1. Hf2GeSiO8 [C2/m, monoclinic]: mBJ orientationally averaged effective hole mass (harmonic average) 2.034 m₀
2. Mn3LiNaO6 [C2, monoclinic], +2% uniaxial deformation along [100]: GGA-PBEsol maximum local spin moment 3.515 Bohr magnetons, E(ε) − E(0) 1.396 meV per atom, longitudinal stress in uniaxial tension (+) or compression (−) 2.405 GPa
3. Al2Mg3O6 [R3m, rhombohedral], (0001) in-plane biaxial strain of -0.8%: r2SCAN+D4 average electron effective mass 0.37 m₀
4. barium disulfide [Cmcm, orthorhombic]: GGA-PBEsol average volume per atom 30.7 A^3/atom; vs lab value: BaS2 (C2/c): volume 29.04 Å³/atom (diffraction)
5. sphalerite-type cadmium telluride, (001) in-plane biaxial strain of -0.75%: HSE06@PBE calculated lowest direct band-gap energy E_dir 1.350 eV; vs lab value: unstrained CdTe (zinc blende, F-43m): band gap 1.5 eV
6. MgPb2S2Se [P-3m1, trigonal]: GGA-PBEsol cell parameter a 4.033 Å, cell length c 10.10 Å, calculated density 6.788 g cm⁻³, average nearest-neighbor distance ⟨dNN⟩ 2.829 Å, min. Pb–1NN distance 2.951 Å, largest Pb–ligand distance in the first coordination shell 2.997 Å
7. HgPb2S2Te [P3m1, trigonal]: GGA-PBE G_VRH 5.31 GPa, Hill-averaged Young's modulus 14.75 GPa, elastic stiffness c11 52.88 GPa, elastic stiffness c12 45.76 GPa, elastic stiffness c13 7.80 GPa, elastic stiffness c33 19.77 GPa
8. NaSbSe2 [R-3m, rhombohedral]: HSE06@PBE calculated bandgap energy 1.17 eV; vs lab value: NaSbSe2 (Fm-3m): band gap 1.3 eV (298 K, approximate)
9. Ti3CaSr2O9 [P4/mmm, tetragonal], under 6 GPa: LAK (remark: doubtful) orientationally averaged effective hole mass (harmonic average) 1.146 m₀
10. PtCoRuSi6 [Imm2, orthorhombic], (100) in-plane biaxial strain of +0.75%: GGA-PBE density of states N(E) averaged over approximately EF ± 0.2 eV 0.242 states/eV per atom, E(ε) − E(0) 1.393 meV per atom, ⟨σ∥⟩ (tension positive) 2.067 GPa
11. In2PAs [P-4m2, tetragonal]: rSCAN calculated lowest direct band-gap energy E_dir 0.498 eV
12. Pt3TeSe5 [P31m, trigonal]: GGA-PBEsol density of states N(E) averaged over approximately EF ± 0.2 eV 0.293 states/eV per atom